Q: What does r2SCAN+rVV10 give for orthorhombic InI (space group Immm)?
A: The volume is 40.4 Å³/atom.
Experimentally, InI (Cmcm) has a volume of 37.20 Å³/atom (diffraction).

Task: estimate the r2SCAN+rVV10 result for K2NaPtGe4 (space group Pmmn).
Answer: volume 26.3 Å³/atom

Task: estimate the r2SCAN+rVV10 result for trigonal Pd2IrTe6 (space group P-31m).
Answer: volume 24.4 Å³/atom

Q: What does r2SCAN+rVV10 give for tetragonal RbAgCdAs4 (space group I-4m2)?
A: The volume is 27.4 Å³/atom.

Q: What does r2SCAN give for hexagonal Zr5RuSb3 (space group P6_3/mcm)?
A: The volume is 21.3 Å³/atom.

Q: What does r2SCAN give for tetragonal Nd4Cu3Sb4As4 (space group P-42m)?
A: The volume is 23.2 Å³/atom.

Task: estimate the r2SCAN result for orthorhombic IrAsS (space group Pmn2_1).
Answer: volume 16.9 Å³/atom

Task: estimate the r2SCAN result for monoclinic NaLi2Cu3N2 (space group C2).
Answer: volume 13.8 Å³/atom